- hexagonal CaTe (calcium telluride) in P6$_{3}$/mmc, No. 194: r²SCAN-L calculated band gap 1.96 eV [experiment: CaTe (Fm-3m): optical gap = 4.1 eV]
- ZrPtSn in F-43m, -1.5% uniaxial strain along [001]: WC calculated band gap 0.90 eV
- trigonal In$_{3}$Ga$_{3}$P$_{4}$Sb$_{2}$ in P3m1, No. 156, +4.5% shear strain between [11-20] and [1-100]: BLYP+D3 calculated band gap 0.00 eV
- hexagonal intermetallic HfNi$_{6}$Al in P-6m2, No. 187, on the lattice of HfNi6Sn: DFT (PBEsol) calculated band gap 0.00 eV
- trigonal In$_{2}$NAs in P3m1, No. 156, +1.5% biaxial strain in the (10-10) plane: r2SCAN meta-GGA calculated band gap 0.00 eV
- In3SeS in P2/m: WC calculated band gap 0.00 eV
- rhombohedral ordered Cd$_{0.2}$Zn$_{0.8}$S$_{0.4}$Te$_{0.6}$ in R3m, No. 160: SCAN0 calculated band gap 2.19 eV
- cubic intermetallic HfScTa$_{4}$ in F-43m, No. 216: DFT (PBEsol) calculated band gap 0.00 eV
- tetragonal ordered Mg$_{0.5}$Cd$_{0.5}$GeP$_{2}$ in I-4, No. 82: HSE06 hybrid DFT calculated band gap 2.18 eV
- geikielite (MgTiO3) in R-3, -1.5% uniaxial strain along [0001]: HSE06 hybrid DFT calculated band gap 5.25 eV [experiment: unstrained MgTiO3 (R-3): band gap = 3.7 eV (298 K)]
- CsRbInGaO4 in I-4: DD-r²SCANH+SOC calculated band gap 5.40 eV
- rhombohedral ordered Ge$_{0.3}$Si$_{0.7}$ in R3m, No. 160, -0.75% biaxial strain in the (0001) plane: r2SCAN meta-GGA calculated band gap 0.62 eV [experiment: Ge0.3Si0.7 (alloy, amorphous): optical gap = 1.5 eV (film, hydrogenated (a-Si1-xGex:H))]
- RbLi2SbBr6 in R-3, +1.6% biaxial strain in the (0001) plane, other dimensions held: mBEEF calculated band gap 3.24 eV
- tetragonal intermetallic Ni$_{4}$Zn$_{3}$Al in I4/mmm, No. 139, at 7.5 GPa: DFT (PBEsol) calculated band gap 0.00 eV
- hexagonal Pt$_{3}$Sb (platinum antimonide) in P6$_{3}$/mmc, No. 194: DFT (PBEsol) calculated band gap 0.00 eV
- monoclinic BeZn$_{3}$Se$_{4}$ (beryllium zinc selenide) in Pm, No. 6, +2.4% biaxial strain in the (010) plane: r²SCAN0 calculated band gap 3.59 eV
- monoclinic PtSiO$_{3}$ in C2/m, No. 12: DD-RSH-CAM calculated band gap 4.55 eV
- monoclinic ordered Ga$_{0.5}$Al$_{0.5}$N in Cm, No. 8: DFT (PBEsol) calculated band gap 2.89 eV
- cubic intermetallic Ti$_{3}$Cu in Pm-3n, No. 223, on the lattice of Ti3Au: MS2 calculated band gap 0.00 eV
- orthorhombic ordered YSc$_{0.5}$In$_{0.5}$N$_{2}$ in Cmmm, No. 65, at 4 GPa: HSE06 hybrid DFT calculated band gap 1.89 eV
- BaPt2Zn2 in I4/mmm, at 2 GPa: r2SCAN meta-GGA calculated band gap 0.00 eV
- monoclinic Ga$_{2}$O$_{3}$, -2.4% uniaxial strain along [100], other dimensions held: vdW-DF2 calculated band gap 1.67 eV [experiment: unstrained Ga2O3 (C2/m): band gap = 4.9 eV (bulk)]
- Li2ClBr in P-4m2: BEEF-vdW calculated band gap 5.52 eV
- rhombohedral CoNiGe$_{2}$Si$_{2}$ in R-3m, No. 166: DFT (PBEsol) calculated band gap 0.00 eV
- trigonal In$_{2}$GaAs$_{2}$Sb in P-3m1, No. 164, +2.25% shear strain between [0001] and [1-100]: HSE06 hybrid DFT calculated band gap 0.00 eV
- La3SnO in Pm-3m: r2SCAN meta-GGA calculated band gap 0.00 eV
- monoclinic ordered K$_{1.5}$Na$_{0.5}$N$_{2}$Br in Cm, No. 8, on the lattice of K3NaN4Cl2: HSE06 hybrid DFT calculated band gap 0.00 eV
- rhombohedral ordered In$_{0.5}$Al$_{0.5}$Sb in R3m, No. 160, -0.8% uniaxial strain along [11-20]: r2SCAN meta-GGA calculated band gap 0.75 eV
- tetragonal intermetallic Ti$_{3}$Pt$_{4}$ in I4/mmm, No. 139: BLYP calculated band gap 0.00 eV
- rhombohedral TeS$_{2}$ in R-3m, No. 166, -1% biaxial strain in the (0001) plane: vdW-DF3-opt2 calculated band gap 0.42 eV
- half-Heusler YPtSb: sX-LDA calculated band gap 0.32 eV [experiment: band gap = 0.16 eV (high-temperature resistivity)]
- SrIn2Se4 in I422, on the lattice of CaIn2Se4: HSE06 hybrid DFT calculated band gap 2.62 eV